DFT results

[HSE06] YTiSi in P4/nmm, #129: atomic volume = 20.4 Å3/atom
[r2SCAN] MgCd₂HgSe₄ in Pmm2, #25: atomic volume = 28.3 Å3/atom
[PBEsol] Al₅N₂P₃ in R3m, #160, -0.8% uniaxial strain parallel to [112̄0]: atomic volume = 16.0 Å3/atom
[PET-OMat-S (machine-learned potential)] SrMgZrPt₂ in I4̄m2, #119: atomic volume = 23.0 Å3/atom
[PBEsol] FePt₂Sb in I4/mmm, #139: atomic volume = 15.6 Å3/atom
[PET-OMat-S (machine-learned potential)] Mg₂La₃Ag in P4/mmm, #123: atomic volume = 30.2 Å3/atom
[r2SCAN] pyrite-type ruthenium ditelluride, at 1 GPa: atomic volume = 22.1 Å3/atom [measured: RuTe2 (Pa-3) at ambient pressure: volume = 21.75 Å³/atom (diffraction)]
[r2SCAN] Nb₃Ga₂ in P4/mbm, #127: atomic volume = 16.7 Å3/atom [measured: volume = 16.77 Å³/atom (diffraction)]
[rMS-RPBEl] Ni₂Al₃ in P6₃/mmc, #194: atomic volume = 14.7 Å3/atom
[r2SCAN] InFeB₂O₆ in R3̄, #148, -1% uniaxial strain parallel to [112̄0] (remark: not the ground state): atomic volume = 9.7 Å3/atom
[WC] CuIn₂PSe₂ in I4̄m2, #119: atomic volume = 25.2 Å3/atom
[PBEsol] hexagonal close-packed elemental sodium: atomic volume = 36.3 Å3/atom [measured: volume = 37.81 Å³/atom (5 K, diffraction)]
[PBEsol] InAl₂As₂P in Cm, #8: atomic volume = 23.6 Å3/atom
[r2SCAN] CuV2O6 in P-1, -0.5% uniaxial strain along [001]: atomic volume = 12.3 Å3/atom
[HSEsol] iron diboride in P6₃/mmc, #194: atomic volume = 7.2 Å3/atom [measured: FeB2 (P6/mmm): volume = 8.12 Å³/atom (diffraction)]
[LDA] MgCd₂S₂Se in I4̄m2, #119, (001) in-plane biaxial strain of +2.4%: atomic volume = 24.4 Å3/atom
[HSE06] TiNi₅P in P4/mmm, #123: atomic volume = 11.5 Å3/atom
[r2SCAN] Zr₄SeS₃ in I4mm, #107: atomic volume = 18.7 Å3/atom
[r2SCAN+SOC] TiTa₂Nb₃ in P4/mmm, #123: atomic volume = 17.8 Å3/atom
[HSE06] BePd2 in I4/mmm: atomic volume = 12.4 Å3/atom
[HISS+SOC] TiMnIrSn in F-43m: atomic volume = 14.7 Å3/atom
[MACE-MPA-0+D3(BJ) (machine-learned potential)] Hf₂TiSnC₄ in P3m1, #156: atomic volume = 14.7 Å3/atom
[PET-OMat-S (machine-learned potential)] Ba2GaAl in R3m, +3% biaxial strain in the (0001) plane: atomic volume = 43.1 Å3/atom
[r2SCAN+D3(BJ)-ATM] Fr5CuO2S in P4/mmm: atomic volume = 37.4 Å3/atom
[PBEsol] diindium trioxide in P31c, #159: atomic volume = 13.4 Å3/atom [measured: In2O3 (R-3c): volume = 12.61 Å³/atom (diffraction)]
[MS2] aluminium monotelluride in Fm3̄m, #225: atomic volume = 23.9 Å3/atom
[HSE06] Hg₃Zn₂Se₂Te₃ in R3m, #160: atomic volume = 30.4 Å3/atom
[rMS-RPBEl] Ga₂Y₃N₅ in R3m, #160: atomic volume = 15.8 Å3/atom
[AM05] WMoO₆ in R3m, #160: atomic volume = 14.0 Å3/atom
[PBEsol] RhNbO₄ in Cmmm, #65: atomic volume = 11.0 Å3/atom
[PBEsol] Hf₂ZnN in R3̄m, #166, (0001) in-plane biaxial strain of -1.2%: atomic volume = 14.9 Å3/atom
[PBEsol] TaNb₃Mn₂ in Fmm2, #42: atomic volume = 15.5 Å3/atom